Computed values

The (11-20) surface of wurtzite AlP (7.8 Å film) was studied in HSE06, where its ionization potential (IP) equals 6.35 eV. In the lab, unstrained InNaO2 (rhombohedral delafossite, R-3m) shows a band gap of 3.9 eV (powder, diffuse reflectance spectroscopy). Within PBE+D4, alpha-NaFeO2-type InNaO2 (R-3m, No. 166) (under +2.4% of biaxial strain in the (0001) plane (on the ordered crystal's own axes)) is found to have a calculated largest energy gap near the Fermi level of 1.721 eV and a calculated energy separation between the highest filled and lowest empty states of 1.721 eV. Within GGA-PBEsol, a neutral Ga vacancy in GaAl2PAs2 (P3m1) (24-atom cell) (remark: doubtful: the moment doesn't fit the electron count, so bands are partly filled on this k-mesh) is found to have a total spin moment ms of the cell of 0.536 μ_B and a largest single-site spin moment (m_max) of 0.115 μ_B. Experiment gives undoped RuSe2 (Pa-3) a band gap of 0.9 eV. I substituting for Se in RuSe2 (Pnnm) (25% I) was studied in mBJ, where its calculated largest energy gap near the Fermi level equals 0.242 eV and its calculated energy separation between the highest filled and lowest empty states equals 0.000 eV. A copper atom occupying a nickel lattice site (Cu_Ni) in nickel boride Ni2B (I4/mcm, No. 140) (1 in 16) was studied in r²SCAN, where its electronic density of states near the Fermi level (within about 0.4 eV) equals 0.549 states/eV per atom. Within HSE06@PBE, a sheet of CdGeBr6 (R3) (1 layer) is found to have a calculated Eg (direct) of 2.614 eV. Within GGA-PBEsol, the (10-10) surface of wurtzite MgTe (P63mc) (7.9 Å film) is found to have an ionization potential (IP) of 5.90 eV. Within rSCAN, the (11-20) surface of AlB2P2Sb (P3m1, No. 156) (3.6 Å film) is found to have an ionization potential (IP) of 5.57 eV. Within r²SCAN, the (11-20) surface of PbSb2O6-type CaSb2O6 (10.6 Å film) is found to have a surface energy σ of 1.48 J/m^2. A phosphorus atom occupying a selenium lattice site (P_Se) (site 2 of 4) in tantalum tungsten hafnium selenide TaW2HfSe8 (P-6m2, No. 187) (12.5% P) was studied in PBE+D3(BJ), where its electronic density of states near the Fermi level (within about 0.4 eV) equals 0.389 states/eV per atom. The (110) surface of HfCd (P4/nmm) (4.3 Å film) was studied in GGA-PBE (remark: doubtful: it includes the strain energy of another functional's geometry), where its surface energy σ equals 1.24 J/m^2. Within GGA-PBEsol, the (11-20) surface of Al-Cu compound AlCu (P-6m2, No. 187) (11.0 Å film) (remark: doubtful: the k-mesh, or the interpolation on it, may be too coarse) is found to have a surface energy σ of 1.24 J/m^2. A neutral Cl vacancy in a sheet of Cu2WP2Cl2 (28-atom cell) was studied in GGA-PBE, where its total spin moment ms of the cell equals 1 μ_B and its largest single-site spin moment (m_max) equals 0.400 μ_B. A free-standing 2D crystal of BiSbSe3 (R3m, No. 160) (1 layer) was studied in RPBE+D3 (remark: doubtful), where its ionization potential (IP) equals 5.58 eV. A free-standing 2D crystal of tungsten molybdenum telluride WMoTe4 was studied in GGA-PBE, where its a-axis length equals 3.488 Å, its cell length b equals 6.341 Å and its thickness d from the bottommost to the topmost atom equals 4.161 Å. The (1 0 0) surface of hafnium vanadium oxide HfVO4 (Cmmm, No. 65) (9.8 Å film) was studied in LDA, where its net spin moment equals 0.17 μB per atom. Within r²SCAN, an oxygen atom occupying a nitrogen lattice site (O_N) (site 2 of 6) in scandium aluminum nitride ScAlN2 (P3m1, No. 156) (1 in 18) is found to have an energy of substitution of -1.96 eV. An iron atom occupying a niobium lattice site (Fe_Nb) in niobium molybdenum selenide NbMoSe4 (Pmma, No. 51) (25% Fe) was studied in r²SCAN, where its electronic density of states near the Fermi level (within about 0.4 eV) equals 0.388 states/eV per atom, its near-EF spin polarization equals 32.84 %, its total spin moment ms of the cell equals 0.166 μ_B and its largest single-site spin moment (m_max) equals 2.611 μ_B. Within GGA-PBEsol, the (110) surface of MgZnO2 (P4/mmm) (6.4 Å film) is found to have a surface energy σ of 0.86 J/m^2. Sc2CSe (R3m, No. 160) was studied in r²SCAN, where its calculated band-gap energy equals 1.02 eV. Within r²SCAN, a phosphorus atom occupying a carbon lattice site (P_C) in Si3C (R-3m, No. 166) (1 in 8) is found to have an energy of substitution of -0.51 eV. The (001) surface of RuCo4 (C2/m) (15.8 Å film) was studied in GGA-PBEsol, where its mean NN distance equals 2.425 Å, its film thickness (nucleus to nucleus) equals 14.60 Å and its shortest interatomic contact equals 2.404 Å. Within PET-OMat-S (machine-learned potential), a free-standing 2D crystal of W3Se4S2 is found to have a maximum zone-centre vibrational frequency of the computational cell of 385.8 cm-1. The (11-20) surface of SnGe2Se2Te (P3m1, No. 156) (8.3 Å film) was studied in optB88-vdW, where its calculated band-gap energy equals 0.85 eV.